Calculated properties

With r2SCAN, we obtain for Ca₃CuGa₃Sn₂ (space group P-62m) a volume of 22.6 Å³ per atom. Calculations on Ni₂CuSn (space group Pmmn) with r2SCAN yield a volume of 12.9 Å³ per atom. In the lab, Ni2CuSn (Fm-3m) shows a volume of 13.05 Å³/atom (diffraction). Calculations on AgSc6S4 (space group Cmcm) with r2SCAN yield a volume of 19.1 Å³ per atom. Calculations on Li₂NiP₂S₆ (space group P312) with r2SCAN yield a volume of 18.8 Å³ per atom. Calculations on Ti₃Ta₂Nb₃ (space group Immm) with r2SCAN yield a volume of 17.8 Å³ per atom. Calculations on Sr2SiN2 (space group Cmce) with r2SCAN yield a volume of 18.2 Å³ per atom. With r2SCAN+U, we obtain for K3NpF8 (space group I4/mmm) a volume of 17.0 Å³ per atom. With r2SCAN, we obtain for Pd₄Au₃Ge (space group I4/mmm) a volume of 15.9 Å³ per atom. With r2SCAN+rVV10, we obtain for ErOCl (space group R-3m) a volume of 18.5 Å³ per atom. With r2SCAN, we obtain for La₅Cu₂Au (space group I4/mcm) a volume of 28.3 Å³ per atom. With r2SCAN+rVV10, we obtain for K₂CaCeSe₄ (space group P2/m) a volume of 29.6 Å³ per atom. With r2SCAN+U, we obtain for Li2VP2O7 (space group P-1) a volume of 11.0 Å³ per atom. With r2SCAN+rVV10, we obtain for Na₂LiTlCl₄ (space group Cmcm) a volume of 23.5 Å³ per atom. With r2SCAN+rVV10, we obtain for (NH₄)₂TcCl₆ (space group Fm-3m) a volume of 13.7 Å³ per atom. Calculations on Li₃PaBr₈ (space group R-3m) with r2SCAN+rVV10 yield a volume of 28.1 Å³ per atom. With r2SCAN, we obtain for Mn₂PdAu₂ (space group C2/m) a volume of 15.9 Å³ per atom. Calculations on MnRh₄CuGa₂ (space group P4/mmm) with r2SCAN yield a volume of 13.3 Å³ per atom. Calculations on Fe₇Al₄Ge₆ (space group Im-3m) with r2SCAN yield a volume of 13.4 Å³ per atom. Calculations on Ra₂PmSbO₆ (space group Fm-3m) with r2SCAN yield a volume of 16.1 Å³ per atom. Calculations on Sc₃MgPt₄ (space group P4/mmm) with r2SCAN yield a volume of 17.2 Å³ per atom. With r2SCAN+rVV10, we obtain for C₁₀H₁₆Cl₆ (space group C2/c) a volume of 11.1 Å³ per atom. With r2SCAN+rVV10, we obtain for Rb₂UTe₂Se (space group C2/m) a volume of 37.4 Å³ per atom. Calculations on CuMnS₂ (space group R3m) with r2SCAN yield a volume of 18.9 Å³ per atom. Calculations on RbLi2InBr6 (space group R-3) with r2SCAN+rVV10 yield a volume of 32.0 Å³ per atom.